* In2Ga4Te3S3 (space group Cm): MACE-MPA-0+D3(BJ) (machine-learned potential) volume per atom 26.4 Å3/atom
* Al2SnSe (space group I-42d): hybrid DFT (HSE06) volume per atom 26.8 Å3/atom
* Hf3Zr3Zn2O2 (space group Cm): hybrid DFT (HSE06) volume per atom 16.6 Å3/atom
* RuPtNi2 (space group I-4m2): DFT (r2SCAN) volume per atom 12.4 Å3/atom
* Hf3Ru2Ni (space group P4/mmm): hybrid DFT (HSE06) volume per atom 16.6 Å3/atom
* Sc3PtZn3Si2 (space group P-62m): MACE-MPA-0 (machine-learned potential) volume per atom 17.0 Å3/atom
* Sn4Ge4TeSSe6 (space group Pm): DFT (r2SCAN) volume per atom 26.4 Å3/atom
* YGaAlN3 (space group Imm2): DFT (PBEsol) volume per atom 13.0 Å3/atom
* SrIrO4 (space group C2/c): DFT (r2SCAN) volume per atom 14.9 Å3/atom
* YAgSe2 (space group P-421m): DFT (r2SCAN) volume per atom 24.6 Å3/atom
* Cd4HgSeTe4 (space group I-4): PET-OMat-S+D3(BJ) (machine-learned potential) volume per atom 33.5 Å3/atom
* CsSnBi (space group P63mc): PET-OMat-S (machine-learned potential) volume per atom 45.6 Å3/atom
* BaSb2 (space group I41/amd): DFT (r2SCAN) volume per atom 33.2 Å3/atom [experiment: BaSb2 (P21/m): volume = 35.13 Å³/atom (diffraction)]
* Ta2CrRu3 (space group R-3m): SevenNet-l3i5 (machine-learned potential) volume per atom 15.2 Å3/atom
* MgSc2SnSi (space group Pmc21): PET-OMat-S (machine-learned potential) volume per atom 21.1 Å3/atom
* Ni3CuAl2 (space group Cmmm): EAM (force field) (remark: doubtful: it relaxed to a cell whose proportions differ from the given one's by over 8%) volume per atom 13.0 Å3/atom
* Rb3O4F (space group I4/mmm): SevenNet-0 (machine-learned potential) volume per atom 21.8 Å3/atom
* α-WB (space group I41/amd): BEEF-vdW volume per atom 10.5 Å3/atom [experiment: volume = 10.27 Å³/atom (diffraction)]
* Sc3AgAu2Al3 (space group P31c): hybrid DFT (HSE06) volume per atom 18.5 Å3/atom
* Fe3PtNi2 (space group Pmma): MACE-MPA-0 (machine-learned potential) volume per atom 12.3 Å3/atom
* Sc3Cu3SeS5 (space group P31m): MACE-MPA-0 (machine-learned potential) volume per atom 18.9 Å3/atom
* LiAlS2 (lithium aluminum disulfide) (space group I-42d): DFT (PBEsol) volume per atom 19.7 Å3/atom
* Mg5Bi (space group R32): DFT (PBEsol) volume per atom 23.7 Å3/atom
* Fe2Ga8AlIn (space group I4/m): PET-OMat-S (machine-learned potential) volume per atom 16.9 Å3/atom